{"compound": "ordered Hf0.125Ti0.875O2", "space_group": "No. 1", "system": "+1% uniaxial strain along [001]", "method": "r2SCAN", "maximum first-shell bond length around titanium [Å]": 2.110, "average lateral strain [%]": -0.374}
{"compound": "Ge4VW", "space_group": "No. 12", "method": "r2SCAN", "a [Å]": 8.814, "lattice parameter b [Å]": 3.295, "c [Å]": 6.574, "D_calc [g cm⁻³]": 9.846, "avg. NN distance rNN [Å]": 2.653, "β (conventional cell) [deg]": 111.9}
{"compound": "Nb2TaVPb4Sb4", "space_group": "I4mm", "method": "PET-OMat-S (machine-learned potential)", "formation energy [eV per atom]": 0.27}
{"compound": "Sr2SiO4", "space_group": "I4/mmm", "method": "PBEsol", "theoretical direct band gap [eV]": 4.534}
{"compound": "BaHfSe3", "space_group": "I4/mcm", "method": "HSE06", "remark": "doubtful: it includes the strain energy of another functional's geometry", "formation energy [eV per atom]": -1.83}
{"compound": "Bi6GeSe2Te3", "space_group": "No. 12", "method": "PBEsol", "remark": "without LO-TO splitting", "highest phonon wavenumber at q = 0 (without LO–TO splitting) [cm^-1]": 141}
{"compound": "Cd2TiZn", "space_group": "No. 123", "system": "on the lattice of TiZnIn2", "method": "WC", "density of states within about 0.2 eV of the Fermi energy [states/eV per atom]": 0.944, "Fermi velocity averaged over the Fermi surface [10⁵ m/s]": 3.136, "largest atomic spin magnetic moment [μ_B]": 0.001}
{"compound": "AgZr2", "space_group": "No. 139", "method": "MACE-MPA-0 (machine-learned potential)", "volume [Å³ per atom]": 21.5, "experiment": "volume 21.08 Å³/atom (diffraction)"}
{"compound": "CuPtRh6", "space_group": "No. 12", "system": "on the lattice of Rh6NiCu", "method": "LDA", "density of states within about 0.2 eV of the Fermi energy [states/eV per atom]": 1.197}
{"compound": "wolframite-type InO4V", "system": "+2.4% biaxial strain in the (001) plane, other dimensions held", "method": "HLE17", "harmonic mean of the directional hole effective masses [m_e]": 1.588}
{"compound": "Ga2MnS2Se2", "space_group": "No. 1", "method": "LC-ωPBE", "B0 [GPa]": 45}
{"compound": "BiO6Pb2Sc", "space_group": "No. 148", "system": "+0.75% uniaxial strain along [0001]", "method": "mBJ", "electron band mass [m_e]": 0.56}
{"compound": "Nb5Mn4Ni", "space_group": "P4/mmm", "method": "PBEsol", "volume [Å³ per atom]": 13.9}
{"compound": "AgFPbTe", "space_group": "No. 129", "method": "HSE06", "theoretical direct band gap [eV]": 2.180}
{"compound": "CoSi4O10", "space_group": "P4/ncc", "method": "rVV10+U+SOC", "magnetization M [Bohr magnetons per atom]": 0.20}
{"compound": "Co10Ta5V", "space_group": "No. 71", "method": "HSE06", "theoretical electronic band gap [eV]": 0.00}
{"compound": "NiAs-type BeSe", "system": "at 2 GPa", "method": "HSE06", "theoretical electronic band gap [eV]": 1.04, "experiment": "BeSe (F-43m) at ambient pressure: band gap 4.2 eV"}
{"compound": "CoNi2", "space_group": "No. 12", "system": "-2% uniaxial strain along [010]", "method": "MEAM (force field)", "strain energy [meV/atom]": 2.282, "uniaxial stress (tension positive) [GPa]": -3.276}
{"compound": "FePd3Pt5", "space_group": "No. 44", "system": "spins ferromagnetic", "method": "PBEsol", "magnetization M [Bohr magnetons per atom]": 0.56}
{"compound": "OScSi", "space_group": "No. 166", "method": "MACE-MPA-0 (machine-learned potential)", "B0 [GPa]": 69}
{"compound": "CuNi4Pt3", "space_group": "No. 25", "method": "HSE06", "magnetization M [Bohr magnetons per atom]": 0.61}
{"compound": "BaSrPbF6", "space_group": "Imm2", "system": "-2% uniaxial strain along [100]", "method": "HSE06", "volume [Å³ per atom]": 17.8}
{"compound": "Al4CaPd2Si2Sr", "space_group": "No. 5", "method": "r2SCAN", "density of states within about 0.2 eV of the Fermi energy [states/eV per atom]": 0.267}
{"compound": "Co3FePd3", "space_group": "No. 44", "method": "MACE-MPA-0 (machine-learned potential)", "arithmetic mean of the Voigt and Reuss shear moduli [GPa]": 66.47, "polycrystalline Young's modulus (Hill) [GPa]": 175.7, "νH": 0.322, "speed of sound (longitudinal, polycrystalline) [km/s]": 5.063, "S-wave velocity of the polycrystalline material [km/s]": 2.597, "Debye temperature ΘD from the average sound velocity [K]": 365.6}